beta-Li2Te2O5: theory against experiment

Volume
- expt.: 14.24 Å³/atom (diffraction)
- calculated, r²SCAN: 14.42 Å³/atom